Simulation summary

At the DFT (PBEsol) level, monoclinic ordered Hf0.25Ti0.75Si (Pm, monoclinic) ((001) plane strained biaxially by +2%) shows a density of states within about 0.2 eV of the Fermi level of 0.301 states/eV per atom, an energy relative to the unstrained cell of 10.56 meV/atom and a mean in-plane stress, positive in tension of 5.503 GPa. According to DFT (PBE), orthorhombic Ni1 Pt1 Zr2 (Amm2, orthorhombic) ((001) plane strained biaxially by +1.5%) has a density of states within about 0.2 eV of the Fermi level of 0.682 states/eV per atom and a mean Fermi velocity of 3.310 10⁵ m/s. According to WC, cubic Nb1 Ni1 Si1 (F-43m, cubic) (pressurized to 4.5 GPa) has a density of states within about 0.2 eV of the Fermi level of 0.868 states/eV per atom and a mean Fermi velocity of 3.326 10⁵ m/s. According to revTPSS, tetragonal Al1 Co2 Cu1 (P4/mmm, tetragonal) has a density of states within about 0.2 eV of the Fermi level of 1.167 states/eV per atom, a spin polarisation near the Fermi level of -69.81 % and a largest spin moment on one atom of 0.702 μB. At the r2SCAN meta-GGA level, Ni (nickel) shows a density of states within about 0.2 eV of the Fermi level of 1.200 states/eV per atom, a mean Fermi velocity of 3.628 10⁵ m/s, a spin polarisation near the Fermi level of -76.70 % and a largest spin moment on one atom of 0.827 μB. Experimentally, it has an ordered moment of 0.62 μB (for Ni, neutron scattering). At the DFT (PBEsol) level, D022 hafnium trialuminide shows a density of states within about 0.2 eV of the Fermi level of 0.323 states/eV per atom and a mean Fermi velocity of 6.413 10⁵ m/s. According to r2SCAN meta-GGA, orthorhombic Mo2 Ni1 W1 (Cmm2, orthorhombic) ([100] axis strained uniaxially by -0.8%) has a density of states within about 0.2 eV of the Fermi level of 0.724 states/eV per atom and a mean Fermi velocity of 4.808 10⁵ m/s. According to r2SCAN meta-GGA, Ag (silver) has a density of states within about 0.2 eV of the Fermi level of 0.249 states/eV per atom and a mean Fermi velocity of 14.98 10⁵ m/s. According to DFT (PBEsol), hexagonal Ag4 C1 S1 Sr1 (P-6m2, hexagonal) (lattice fixed to that of Na4SrCS) has a density of states within about 0.2 eV of the Fermi level of 0.361 states/eV per atom. According to AM05, rhombohedral Nb1 O6 Pb2 Zr1 (R3m, rhombohedral) has a density of states within about 0.2 eV of the Fermi level of 0.368 states/eV per atom. According to DFT (PBEsol), Ti5Al2C3 (R-3m) has a density of states within about 0.2 eV of the Fermi level of 0.334 states/eV per atom. According to rev-vdW-DF2, hexagonal Bi1 Cu3 P1 (P-6m2, hexagonal) has a density of states within about 0.2 eV of the Fermi level of 0.518 states/eV per atom. At the DFT (PBE) level, hexagonal ordered Ta0.2Nb0.8N (P-6m2, hexagonal) shows a density of states within about 0.2 eV of the Fermi level of 0.092 states/eV per atom. At the DFT (PBEsol) level, TaNb3C2N2 (Pmm2) (-1.5% biaxial strain in the (100) plane) (remark: doubtful: the k-mesh, or the interpolation on it, may be too coarse) shows a density of states within about 0.2 eV of the Fermi level of 0.443 states/eV per atom. At the revTPSS level, orthorhombic Cs4 Ge3 S3 (Fmm2, orthorhombic) (pressurized to 1.5 GPa) shows a density of states within about 0.2 eV of the Fermi level of 0.265 states/eV per atom. At the revPBE level, tetragonal C2 Cd1 Pt1 (P4/nmm, tetragonal) (remark: doubtful) shows a density of states within about 0.2 eV of the Fermi level of 0.056 states/eV per atom. At the PW91 level, monoclinic N4 Ti2 W1 Zr1 (P2/m, monoclinic) shows a density of states within about 0.2 eV of the Fermi level of 0.423 states/eV per atom. At the DFT (PBEsol) level, alpha-MoSi2 (I4/mmm) (at 4 GPa) shows a density of states within about 0.2 eV of the Fermi level of 0.085 states/eV per atom. At the r2SCAN+D3(BJ) level, trigonal S3 Se3 Sn2 Ti1 (P3m1, trigonal) (-2.4% equibiaxial strain in (0001), other strain components zero) shows a density of states within about 0.2 eV of the Fermi level of 0.074 states/eV per atom, an energy relative to the unstrained cell of 14.40 meV/atom and a mean in-plane stress, positive in tension of -4.228 GPa. According to DFT (PBE), monoclinic Ge5 Si4 Ta1 (Cm, monoclinic) has a density of states within about 0.2 eV of the Fermi level of 0.441 states/eV per atom. At the r2SCAN meta-GGA level, LaYTi2O6 (P4/mmm) shows a density of states within about 0.2 eV of the Fermi level of 0.393 states/eV per atom. At the r2SCAN meta-GGA level, MoWO5 (Amm2) shows a density of states within about 0.2 eV of the Fermi level of 0.298 states/eV per atom. According to DFT (PBEsol), trigonal C2 Ge2 Si3 Sn1 (P3m1, trigonal) has a density of states within about 0.2 eV of the Fermi level of 0.152 states/eV per atom. According to r2SCAN meta-GGA, SiC (P-6m2) has a density of states within about 0.2 eV of the Fermi level of 0.259 states/eV per atom, a mean Fermi velocity of 11.42 10⁵ m/s and an energy relative to the Cm structure of 646.4 meV/atom. At the DFT-LDA level, tetragonal C1 In2 K1 P1 (P4mm, tetragonal) ((110) plane strained biaxially by -2.25%) (remark: doubtful: it relaxed to a cell whose proportions differ from the given one's by over 8%) shows a density of states within about 0.2 eV of the Fermi level of 0.233 states/eV per atom, an energy relative to the unstrained cell of 6.782 meV/atom and a mean in-plane stress, positive in tension of -2.092 GPa. According to DFT (PBE), alabandite (manganese sulfide) ((001) plane strained biaxially by -1.2%) (remark: not the ground state) has a density of states within about 0.2 eV of the Fermi level of 0.520 states/eV per atom, a mean Fermi velocity of 5.541 10⁵ m/s, a spin polarisation near the Fermi level of -5.67 %, a largest spin moment on one atom of 3.979 μB, an energy relative to the unstrained cell of 1.651 meV/atom and a mean in-plane stress, positive in tension of -1.677 GPa. In experiments on unstrained MnS (α, Fm-3m), the ordered moment is 5 μB (for Mn, 4.2 K). At the PW91 level, B2 nickel monoaluminide (Pm-3m, cubic) shows a density of states within about 0.2 eV of the Fermi level of 0.422 states/eV per atom and a mean Fermi velocity of 7.299 10⁵ m/s. At the LAK level, trigonal C2 Si1 Ta1 (P3m1, trigonal) shows a density of states within about 0.2 eV of the Fermi level of 0.431 states/eV per atom and a mean Fermi velocity of 3.415 10⁵ m/s. At the vdW-DF-cx level, cubic Ge1 Pb1 (F-43m, cubic) (lattice fixed to that of SnGe) shows a density of states within about 0.2 eV of the Fermi level of 0.129 states/eV per atom. At the DFT (PBE) level, tetragonal Au1 Cu2 (I4/mmm, tetragonal) (ε = +1% along [110], all other strain components zero) shows a density of states within about 0.2 eV of the Fermi level of 0.305 states/eV per atom, a mean Fermi velocity of 10.39 10⁵ m/s, an energy relative to the unstrained cell of 0.870 meV/atom and a uniaxial stress, positive in tension of 1.871 GPa. At the DFT (PBE) level, hexagonal ScAs (scandium arsenide) (P6_3/mmc, hexagonal) (initialized in the wurtzite phase) shows a density of states within about 0.2 eV of the Fermi level of 0.071 states/eV per atom. At the BLYP level, tetragonal Bi2 Th1 (P4/nmm, tetragonal) (remark: doubtful) shows a density of states within about 0.2 eV of the Fermi level of 0.432 states/eV per atom.